NH4Al(BH4)4 (Fddd): calculated and measured properties

Volume. Calculations give 8.35 Å³/atom with r²SCAN+rVV10. Experiment gives 8.94 Å³/atom (240 K, diffraction).